{"formula": "KSnAs", "sg": "P63mc, no. 186", "xc": "r2SCAN+rVV10", "average volume per atom [A^3/atom]": 31.0, "expt.": "volume = 31.13 Å³/atom (diffraction)"}